* MgCuO3 (space group R-3): SevenNet-0 (machine-learned potential) elastic constant C44 48.37 GPa, Poisson's ratio (Hill average) 0.343, longitudinal speed of sound in a polycrystal 6.657 km/s, transverse speed of sound in a polycrystal 3.255 km/s, elastic Debye temperature 505.3 K
* Hg6SSe4Te (space group P3m1): DFT-PBE bulk modulus 41 GPa
* ordered Ge1.5Si1.5N4 (space group #146), +0.8% equibiaxial strain in (0001): PET-MAD-S 1.6 (machine-learned potential) energy relative to the unstrained cell 2.396 meV/atom, mean in-plane stress, positive in tension 4.469 GPa
* Ta3Al3C5 (space group #194), at p = 5 GPa: PET-OMAD-S (machine-learned potential) volume 10.8 Å³/atom
* ordered Ba0.5Sr0.5RuO3 (space group #123): RPBE (remark: doubtful: it includes the strain energy of another functional's geometry) formation energy -1.71 eV/atom
* LiInB2C2 (space group Imm2): DFT-PBEsol formation energy 0.04 eV/atom
* BaMoS3 (space group #194), +1.6% equibiaxial strain in (11-20): SevenNet-l3i5 (machine-learned potential) energy relative to the unstrained cell 2.884 meV/atom, mean in-plane stress, positive in tension 1.207 GPa
* LaGa3 (space group #221): LDA+U density of states within about 0.4 eV of the Fermi level 0.495 states/eV per atom, shear modulus (Hill average) 37.87 GPa, Young's modulus (Hill average) 96.89 GPa, elastic constant C11 125.4 GPa, elastic constant C12 47.10 GPa, elastic constant C44 37.04 GPa
* zinc silicon nitride (ZnSiN2) (space group #160), at p = 5 GPa: DFT-PBEsol electron effective mass 0.24 m_e
* 2H-tungsten diselenide, at p = 4 GPa: rev-vdW-DF2 volume 19.2 Å³/atom [experiment: WSe2 (P63/mmc) at ambient pressure: volume = 20.15 Å³/atom (diffraction)]
* GeSiO4 (space group F-43m): PBE+U electron effective mass 0.48 m_e
* Ge2PBr, isolated sheet, strained +2% along both in-plane axes: DFT (LDA) electron affinity 4.81 eV
* ScIn2AlO6 (space group #146), uniaxial [0001] strain of -1%: MACE-MPA-0 (machine-learned potential) energy relative to the unstrained cell 0.699 meV/atom, uniaxial stress, positive in tension -1.919 GPa
* BaSrZrSnO6 (space group #216), +1.2% equibiaxial strain in (001): DFT (LDA) calculated smallest direct gap 4.067 eV
* pyrolusite (manganese dioxide), uniaxially strained by +2.25% along [110], zero transverse strain: DFT-PBEsol mean distance to the nearest neighbour 1.874 Å, shortest distance from O to its first shell of neighbours 1.866 Å, longest distance from O to its first shell of neighbours 1.923 Å
* ordered Nb0.5Ta0.5Si2 (space group #22): PET-OMAD-S (machine-learned potential) volume 14.4 Å³/atom
* FePtPdNi (space group Pmmm), +1.2% biaxial strain in the (010) plane: EAM (force field) volume 13.0 Å³/atom
* ordered GeS0.125Se0.875 (space group #6), +1.5% equibiaxial strain in (001): LAK hole mass (harmonic mean over directions) 0.425 m_e
* WMo6 (space group #69): EAM (force field) lowest optical phonon at the zone centre (negative if imaginary) 62.33 cm⁻¹
* Y8O8STe3 (space group P4/mmm), at 2 GPa: PBE0@PBE calculated band gap 2.67 eV
* ordered Ge0.125Si0.875 (space group #160): DFT-PBEsol volume 20.3 Å³/atom
* LiPb2O6I (space group #225): DFT-PBEsol (remark: doubtful) hole mass (harmonic mean over directions) 0.999 m_e
* lead(II) chloride (PbCl2), isolated sheet: HSE06@PBE electron affinity 4.05 eV
* titanium orthosilicate (TiSiO4) (space group #65): MACE-MPA-0+D3(BJ) (machine-learned potential) volume 9.1 Å³/atom
* scandium tantalate (ScTaO4) (space group #65), in the YTaO4 lattice: DFT-PBE hole mass (harmonic mean over directions) 2.544 m_e
* Na8Cu3Mn2O10 (space group #8): PBE+U volume 13.9 Å³/atom
* ZrAg (space group Pm-3m): DFT-PBEsol volume 19.5 Å³/atom [experiment: ZrAg (P4/nmm): volume = 19.85 Å³/atom (diffraction)]
* GeSi2N4 (space group #74): MACE-MPA-0 (machine-learned potential) volume 9.0 Å³/atom
* WReS4, sheet, +2% biaxial strain in its plane: DFT (LDA) work function 4.52 eV
* ordered In0.75Ga0.25Se0.75S0.25 (space group #156), +0.5% equibiaxial strain in (0001): DFT-HSE06 calculated smallest direct gap 1.141 eV
* Pb4MnS2Te3 (space group #12), +2% equibiaxial strain in (001): DFT-PBEsol volume 29.1 Å³/atom
* body-centered cubic silver: GFN1-xTB (tight binding) elastic constant C11 98.08 GPa, elastic constant C12 115.1 GPa, elastic constant C44 45.96 GPa